First-principles data

With DFT (PBE), we obtain for IrRh₂Co₉ intermetallic [P6̄2m] a lattice constant a of 4.502 Å, a lattice constant c of 8.191 Å, a density of 10.72 g/cm³, a mean distance to the nearest neighbour of 2.500 Å, a shortest distance from Rh to its first shell of neighbours of 2.599 Å and a longest distance from Rh to its first shell of neighbours of 2.612 Å.
Calculations on GdPd₃Ga₂ intermetallic [P6/mmm] with PBE+U yield a lattice constant a of 9.664 Å and a lattice constant c of 4.096 Å.
With DFT (PBEsol), we obtain for yttrium manganese oxide (Y₂Mn₂O₇) [Fd3̄m] (without spin polarization) a lattice constant a of 9.794 Å, a density of 5.652 g/cm³ and a mean distance to the nearest neighbour of 1.944 Å. As measured, Y2Mn2O7 (Fd-3m) has a = 9.901 Å (powder).
With r2SCAN meta-GGA, we obtain for ordered In₀.₇₅Ga₀.₂₅Te₀.₅Se₀.₅ [F222] (P = 1.5 GPa) a lattice constant a of 6.956 Å, a lattice constant b of 11.35 Å, a lattice constant c of 11.52 Å, a density of 6.045 g/cm³, a mean distance to the nearest neighbour of 2.865 Å and a shortest distance from Ga to its first shell of neighbours of 3.408 Å.
With r2SCAN meta-GGA, we obtain for ordered Ga₀.₃₇₅Al₀.₆₂₅As [P3m1] (+1.2% biaxial strain parallel to (112̄0)) a lattice constant a of 4.031 Å, a lattice constant c of 26.66 Å, a density of 4.215 g/cm³, a mean distance to the nearest neighbour of 2.462 Å, a shortest distance from As to its first shell of neighbours of 2.460 Å and a longest distance from As to its first shell of neighbours of 2.489 Å.
Calculations on Ba2Sn2Se3S [I4/mmm] (at 1 GPa) with r2SCAN meta-GGA yield a lattice constant a of 6.260 Å, a lattice constant c of 12.58 Å, a density of 5.261 g/cm³, a mean distance to the nearest neighbour of 3.107 Å and a mean distance from the Ba site to its 6 nearest neighbours of 3.135 Å.
With r²SCAN+D3(BJ), we obtain for Mo₃ReS₄Se₄ [Pm] (+2.4% biaxial strain parallel to (001)) a lattice constant a of 5.733 Å, a lattice constant b of 3.300 Å, a lattice constant c of 12.55 Å, a density of 6.422 g/cm³, a mean distance to the nearest neighbour of 2.440 Å and a shortest distance from Mo to its first shell of neighbours of 2.397 Å.
With DFT (PBE), we obtain for NaLuO2 [I41/amd] a lattice constant a of 4.532 Å, a lattice constant c of 10.05 Å, a density of 7.399 g/cm³ and a mean distance to the nearest neighbour of 2.238 Å.
Calculations on ScCuOTe [Pmm2] with DFT (PBEsol) yield a lattice constant a of 3.856 Å, a lattice constant b of 4.070 Å, a lattice constant c of 4.510 Å, a density of 5.915 g/cm³ and a mean distance to the nearest neighbour of 2.180 Å.
With DFT (PBE), we obtain for CdSnO₃ (cadmium metastannate) [Cm] (-1% biaxial strain parallel to (100)) a lattice constant a of 13.62 Å, a lattice constant b of 3.239 Å, a lattice constant c of 6.709 Å, a density of 7.062 g/cm³, a mean distance to the nearest neighbour of 2.110 Å and a shortest distance from Cd to its first shell of neighbours of 2.216 Å. In the lab, unstrained CdSnO3 (perovskite type, Pnma) shows a density of 7.615 g/cm³ (X-ray cell volume).
With DFT (PBEsol), we obtain for ordered Sc₀.₅Ga₀.₅N [P3m1] (P = 5 GPa) a lattice constant a of 3.334 Å, a lattice constant c of 5.155 Å, a density of 4.776 g/cm³, a mean distance to the nearest neighbour of 1.966 Å and a mean distance from the Ga site to its 4 nearest neighbours of 1.976 Å.
Calculations on ordered Mg₀.₇₅Cd₀.₁₂₅Zn₀.₁₂₅O [Cmmm] with DFT-LDA yield a lattice constant a of 6.022 Å, a lattice constant b of 17.06 Å, a lattice constant c of 2.998 Å, a density of 4.869 g/cm³ and a mean distance to the nearest neighbour of 2.065 Å.
Calculations on W₅Mo₂ intermetallic [I4/mmm] (+2.4% biaxial strain parallel to (001)) with DFT (PBE) yield a lattice constant a of 3.255 Å, a lattice constant c of 21.88 Å, a density of 15.92 g/cm³, a mean distance to the nearest neighbour of 2.781 Å, a shortest distance from W to its first shell of neighbours of 2.780 Å and a longest distance from W to its first shell of neighbours of 2.785 Å.
With DFT (PBEsol), we obtain for GeSi3 [Cm] (-3% biaxial strain in the (001) plane) a lattice constant a of 19.58 Å, a lattice constant b of 3.773 Å, a lattice constant c of 6.793 Å, a density of 3.287 g/cm³, a mean distance to the nearest neighbour of 2.324 Å and a shortest distance from Si to its first shell of neighbours of 2.308 Å.
Calculations on wurtzite zinc oxide (P = 4 GPa) with DFT (PBEsol) yield a lattice constant a of 3.210 Å, a lattice constant c of 5.180 Å, a density of 5.847 g/cm³, a mean distance to the nearest neighbour of 1.956 Å, a shortest distance from Zn to its first shell of neighbours of 1.956 Å and a longest distance from Zn to its first shell of neighbours of 1.963 Å. In the lab, ZnO (P63mc) at ambient pressure shows a = 3.249, c = 5.206 Å. In the lab, ZnO (hexagonal (6mm), P63mc) at ambient pressure shows a density of 5.68 g/cm³ (single crystal).
With r2SCAN meta-GGA, we obtain for K₂SrNiN₆O₁₂ [Fm3̄] (P = 3 GPa) a lattice constant a of 10.21 Å, a density of 3.123 g/cm³, a mean distance to the nearest neighbour of 1.508 Å, a shortest distance from K to its first shell of neighbours of 2.953 Å, a longest distance from K to its first shell of neighbours of 2.953 Å and a change in volume of -6.096 %. Measurements on K2SrNiN6O12 (J2_1 or related cubic structure, Fm-3) at ambient pressure find a = 10.51 Å.
Calculations on ordered Al₀.₅Ga₀.₅ [P4/mmm] (P = 4 GPa) with DFT (PBE) yield a lattice constant a of 2.921 Å, a lattice constant c of 3.893 Å, a density of 4.833 g/cm³, a mean distance to the nearest neighbour of 2.838 Å, a shortest distance from Ga to its first shell of neighbours of 2.838 Å and a longest distance from Ga to its first shell of neighbours of 2.921 Å.
With DFT (PBEsol), we obtain for MnFeAs [P-62m] (+2% biaxial strain in the (0001) plane) a lattice constant a of 6.329 Å, a lattice constant c of 3.256 Å, a density of 8.189 g/cm³, a mean distance to the nearest neighbour of 2.400 Å, a shortest distance from As to its first shell of neighbours of 2.321 Å and a longest distance from As to its first shell of neighbours of 2.530 Å. As measured, unstrained MnFeAs (P-62m) has a = 6.263, c = 3.544 Å (diffraction).
With DFT (PBEsol), we obtain for orthorhombic nickel germanide (-1.2% biaxial strain parallel to (001)) a lattice constant a of 5.234 Å, a lattice constant b of 3.418 Å, a lattice constant c of 5.819 Å, a density of 8.380 g/cm³, a mean distance to the nearest neighbour of 2.318 Å and a shortest distance from Ni to its first shell of neighbours of 2.318 Å. In the lab, NiGe (Pnma) shows a = 5.381, b = 3.428, c = 5.811 Å (diffraction, on the paper's own axes).
With PBE+D3(BJ), we obtain for TaSe₂ (tantalum diselenide) [P6₃/mmc] a lattice constant a of 3.425 Å, a lattice constant c of 12.70 Å, a density of 8.725 g/cm³, a mean distance to the nearest neighbour of 2.596 Å, a shortest distance from Ta to its first shell of neighbours of 2.596 Å and a longest distance from Ta to its first shell of neighbours of 2.596 Å. In the lab, TaSe2 (P63/mmc) shows a = 3.436 Å (powder XRD) and a density of 8.66 g/cm³ (2H).
With r2SCAN meta-GGA, we obtain for yttrium aluminum nitride (Y₂AlN₃) [P3̄m1] (P = 8 GPa) a lattice constant a of 3.253 Å, a lattice constant c of 7.867 Å, a density of 5.684 g/cm³, a mean distance to the nearest neighbour of 2.262 Å and a mean distance from the Y site to its 6 nearest neighbours of 2.356 Å.
Calculations on zirconium titanium oxide (Zr₂TiO₆) [P3̄m1] (P = 6 GPa) with DFT (PBE) yield a lattice constant a of 3.551 Å, a lattice constant c of 8.533 Å, a density of 5.815 g/cm³, a mean distance to the nearest neighbour of 2.114 Å, a shortest distance from Zr to its first shell of neighbours of 2.161 Å and a longest distance from Zr to its first shell of neighbours of 2.249 Å.
Calculations on LaLuAl2O6 [P-3m1] with r2SCAN meta-GGA yield a lattice constant a of 3.541 Å, a lattice constant c of 11.40 Å, a density of 6.221 g/cm³, a mean distance to the nearest neighbour of 1.939 Å, a shortest distance from Lu to its first shell of neighbours of 2.255 Å and a longest distance from Lu to its first shell of neighbours of 2.255 Å.
Calculations on ordered GeS₀.₅Se₀.₂₅Te₀.₂₅ [Pm] (under uniaxial strain of -2% in the [100] direction) with rev-vdW-DF2 yield a lattice constant a of 4.363 Å, a lattice constant b of 3.896 Å, a lattice constant c of 11.06 Å, a density of 4.957 g/cm³, a mean distance to the nearest neighbour of 2.506 Å and a shortest distance from Se to its first shell of neighbours of 2.608 Å.
Calculations on Pr₂O₃ (praseodymium(III) oxide) [P3̄m1] (under uniaxial strain of -0.5% in the [0001] direction) with DFT (PBEsol) yield a lattice constant a of 3.785 Å, a lattice constant c of 5.829 Å, a density of 7.573 g/cm³, a mean distance to the nearest neighbour of 2.343 Å, a shortest distance from O to its first shell of neighbours of 2.278 Å and a longest distance from O to its first shell of neighbours of 2.601 Å. Measurements on unstrained Pr2O3 (P-3m1) find a = 3.85, c = 6 Å (powder X-ray diffraction). Measurements on unstrained Pr2O3 (hexagonal, P-3m1) find a density of 7.07 g/cm³.
With DFT (PBEsol), we obtain for iridium palladium nickel silicide (IrPdNi₂Si₄) [Pm] a lattice constant a of 5.257 Å, a lattice constant b of 3.401 Å, a lattice constant c of 5.897 Å, a density of 8.320 g/cm³, a mean distance to the nearest neighbour of 2.330 Å and a β of the conventional cell of 90.27 °.
With DFT (PBEsol), we obtain for ordered Si₀.₅Sn₀.₅ [P6₃mc] (P = 6 GPa) a lattice constant a of 4.125 Å, a lattice constant c of 20.24 Å, a density of 4.904 g/cm³, a mean distance to the nearest neighbour of 2.525 Å, a shortest distance from Si to its first shell of neighbours of 2.523 Å and a longest distance from Si to its first shell of neighbours of 2.540 Å.
Calculations on strontium titanium ruthenium oxide (Sr₃TiRu₂O₉) [Cmmm] with DFT (PBE) yield a lattice constant a of 5.585 Å, a lattice constant b of 16.77 Å, a lattice constant c of 3.964 Å, a density of 5.876 g/cm³, a mean distance to the nearest neighbour of 2.130 Å and a shortest distance from Ru to its first shell of neighbours of 1.978 Å.
With DFT (PBE), we obtain for Ti3V3C2N4 [C2/m] a lattice constant a of 9.904 Å, a lattice constant b of 2.975 Å, a lattice constant c of 8.378 Å, a density of 5.580 g/cm³, a mean distance to the nearest neighbour of 2.041 Å and a β of the conventional cell of 114.8 °.
With PBE+D3(BJ), we obtain for molybdenum rhenium sulfide (MoReS₄) [P6̄m2] a lattice constant a of 3.140 Å, a lattice constant c of 11.95 Å, a density of 6.681 g/cm³ and a mean distance to the nearest neighbour of 2.399 Å.
With PBE+U, we obtain for strontium manganese iron oxide (Sr₄Mn₂Fe₇O₁₇) [P1] a lattice constant a of 6.161 Å, a lattice constant b of 6.189 Å and a lattice constant c of 11.95 Å.
With DFT (PBEsol), we obtain for strontium titanium oxide (SrTi₃O₆) [R32] a lattice constant a of 5.374 Å, a lattice constant c of 13.36 Å, a density of 4.879 g/cm³ and a mean distance to the nearest neighbour of 1.987 Å.